DFT results

crystal & space group & system & functional & remark & result & experimental value \\
\hline
TaNb$_4$N$_5$ & R$\bar{3}$m & - & SevenNet-0 (machine-learned potential) & - & formation energy -0.92 eV per atom & - \\
NaAgSe & I4/mmm & - & LAK & doubtful: the cell isn't fully relaxed & average electron effective mass 0.37 m₀ & - \\
Ti$_5$C$_2$N$_3$ & C2/m & - & PBE+SOC & - & calculated energy gap 0.00 eV & - \\
CuWO4 & P-1 & +1.5% biaxial strain in the (010) plane & PBE & - & atomic volume 12.1 Å3/atom & unstrained CuWO4 (P-1): volume 11.10 Å³/atom (diffraction) \\
Cr$_2$S$_3$O$_{10}$ & P2$_1$/m & - & r²SCAN & - & largest on-site spin moment 3.730 Bohr magnetons & - \\
GeSi5 & P3m1 & -1% uniaxial strain along [0001] & LDA & - & hole effective mass m$_h$* harmonically averaged over directions 0.206 m₀ & - \\
Ge3Hf3N8 & Pm & - & PET-OMat-S+D3(BJ) (machine-learned potential) & without LO-TO splitting & highest phonon wavenumber at q = 0 (without LO–TO splitting) 881 cm-1 & - \\
CsBa$_2$AsCl$_2$ & P$\bar{6}$m2 & +1.5% uniaxial strain along [11-20] & MACE-MPA-0 (machine-learned potential) & - & atomic volume 39.6 Å3/atom & - \\
MgZnSe2 & P3m1 & - & PBE & - & hole effective mass m$_h$* harmonically averaged over directions 0.367 m₀; Voigt–Reuss–Hill shear modulus 19.63 GPa; Young's modulus (Voigt–Reuss–Hill average) 52.05 GPa; elastic stiffness c11 77.51 GPa; elastic stiffness c12 38.30 GPa & - \\
Hf$_4$Zr$_3$N$_7$ & R$\bar{3}$m & -1% uniaxial strain along [0001] & MACE-MPA-0 (machine-learned potential) & - & E$_{strain}$ 1.020 meV per atom; uniaxial stress (tension positive) -2.764 GPa & - \\
MoSSe & - & freestanding sheet & PBEsol & doubtful & E$_{vac}$ − E$_{CBM}$ 3.64 eV & - \\
LuNi$_2$Ga$_2$C & I4/mmm & - & PBE & - & formation energy -0.20 eV per atom & - \\